Within DFT-r2SCAN, A15 Mo$_{3}$Si (biaxial ε$_{∥}$ = +1.5%, (001) plane) is found to have a D$_{calc}$ of 8.784 g/cm^3, an average nearest-neighbor distance ⟨d$_{NN}$⟩ of 2.525 Å, a d$_{min}$(Si–first shell) of 2.722 Å, a longest Si bond length in the first coordination shell of 2.776 Å and an out-of-plane strain ε$_{⊥}$ for the (001) orientation of -0.848 %. As measured, unstrained Mo3Si (cubic, Pm-3n) has a density of 8.97 g/cm³ (theoretical density).
Within SevenNet-l3i5 (machine-learned potential), tetragonal Mn$_{5}$Fe in P4/mmm is found to have a softest optical mode frequency at q = 0 (negative if unstable) of 98.12 1/cm.
Within HSE06+D3(BJ), monoclinic C$_{22}$H$_{14}$N$_{2}$ in P2$_{1}$/c (at 4.5 GPa) (remark: without LO-TO splitting) is found to have a maximum zone-center phonon frequency (no LO-TO splitting) of 3594 1/cm.
tetragonal TiCaO$_{3}$ (uniaxial [001] strain of -2.25%) was studied in DFT-PBEsol, where its V/N equals 11.0 Å³ per atom. Experimentally, unstrained TiCaO3 (I4/mcm) has a volume of 11.76 Å³/atom (298 K, diffraction).
Within MACE-MPA-0 (machine-learned potential), cubic Li$_{2}$S is found to have a modulus of rigidity (Hill average) of 31.60 GPa, an aggregate Young's modulus Y (VRH) of 74.36 GPa, an elastic stiffness c11 of 78.07 GPa, an elastic stiffness c12 of 18.46 GPa, an elastic stiffness c44 of 32.85 GPa and a VRH Poisson's ratio of 0.177.
Within DFT-HSE06, tetragonal AgBGeSe$_{4}$ in I-4 is found to have a ΔE$_{f}$ of -0.25 eV/atom.
rhombohedral ordered Mg$_{0.2}$Hg$_{0.4}$Zn$_{0.4}$Te in R3m (ordering with R3m symmetry, 21% of pairs unlike) was studied in PET-OMat-S (machine-learned potential), where its ΔE$_{f}$ equals -0.41 eV/atom.
monoclinic Al$_{3}$Cu$_{2}$CoTaScLi in Pm (biaxial ε$_{∥}$ = +1.6%, (001) plane) was studied in DFT-PBEsol, where its V/N equals 15.1 Å³ per atom.
Within DFT-r2SCAN, trigonal ZnMgSrF$_{6}$ in P312 ((0001) in-plane biaxial strain of +1%, no out-of-plane cell relaxation) is found to have an E$_{strain}$ of 1.042 meV per atom and a mean in-plane normal stress in the tension-positive convention of 1.782 GPa.
rhombohedral SbN$_{9}$ in R-3 (at 0.5 GPa) was studied in HSE06+D3, where its strong-absorption edge at α = 10 × 10⁴ cm⁻¹ equals 4.813 eV, its reflectance (589 nm) equals 12.18 %, its n at 589 nm equals 2.072, its optical extinction coefficient at a wavelength of 589 nm equals 0.000, its n at 193 nm equals 1.807 and its optical extinction coefficient at a wavelength of 193 nm equals 1.103.
tetragonal Ir$_{5}$Ta$_{4}$As$_{5}$ in I-4 was studied in MACE-MPA-0+D3(BJ) (machine-learned potential), where its bulk elastic modulus equals 196 GPa.
Within vdW-DF3-opt1, trigonal Nb$_{2}$SrO$_{6}$ in P-31m (remark: doubtful) is found to have an electron band mass of 1.56 m_0.